Simulation summary

When CaAl2SiO6 (Cc) is calculated with DFT-PBEsol, the computed energy band gap is 4.7 eV.

We ran MACE-MPA-0 (machine-learned potential) on orthorhombic NiAgCu6 (Pmm2) ((010)-plane biaxial strain: +1%) and found that its average volume per atom is 13 Å^3/atom.

When monoclinic Pt2IrNiSi4 (Pm) is calculated with MACE-MPA-0 (machine-learned potential), the frequency of the lowest Γ-point optical mode (negative values denote imaginary frequencies) is 64.85 cm-1.

When NiAuCu2In8 (I4/mmm) is calculated with MS-PBEl, the formation enthalpy is -0.1 eV per atom.

When rhombohedral BaCoZnAl (R3m) ((11-20)-plane biaxial strain: +3%) is calculated with DFT (r2SCAN), the cell parameter a is 4.363 Å, the c-axis length is 17.72 Å, the mass density is 5.041 g/cm3, the mean distance to the closest neighbouring atom is 2.664 Å, the minimum first-shell distance around Al is 2.464 Å and the distance from aluminum to the furthest atom in its first coordination sphere is 2.585 Å.

When tetragonal AgInSe2 (P42/m) ([100] axis strained uniaxially by -0.5%) is calculated with DFT (r2SCAN), the electron effective mass is 0.41 m_e.

We ran mBEEF on MnP-type PdGe (Pnma) and found that its average volume per atom is 16 Å^3/atom. Measurements on it find a volume of 15.75 Å³/atom (diffraction).

We ran HISS on rhombohedral TlCrF6 (R-3) and found that its maximum atom-resolved spin moment is 2.588 Bohr magnetons.

We ran DFT-PBEsol on RuFeCoGa (P-42m) and found that its mass density is 9.743 g/cm3, its mean distance to the closest neighbouring atom is 2.493 Å, its cell parameter a is 5.799 Å and its c-axis length is 5.790 Å.

We ran BEEF-vdW on monoclinic In3TiSn2O6 (C2/c) (remark: doubtful: it includes the strain energy of another functional's geometry) and found that its relative energy taking the C2/m atomic ordering with 67% unlike-species pairs as zero is -19.23 meV per atom.

We ran DFT (LDA) on monoclinic C2H2Cl4 (P21/c) and found that its computed direct gap E_g,dir is 5.061 eV.

We ran B3LYP on CuBr3 (R-3m) and found that its computed direct gap E_g,dir is 0.784 eV.

We ran DFT (r2SCAN) on tetragonal YPd5Te (P4/mmm) and found that its formation enthalpy is -0.7 eV per atom.

When trigonal InSiO3 (P-31m) (under uniaxial strain of -3% in the [1-100] direction, other dimensions fixed) is calculated with DFT-PBEsol, the harmonic mean of the directional hole effective masses is 0.945 m_e, the strain energy is 9.861 meV per atom and the σ_uniaxial (tensile > 0) is -7.543 GPa.

When Cr7Ge (Pm-3) (-2% biaxial strain in the (111) plane) is calculated with DFT (r2SCAN), the average volume per atom is 11 Å^3/atom.

We ran DFT-PBEsol on ScIrSi3 (I4mm) and found that its average volume per atom is 16 Å^3/atom.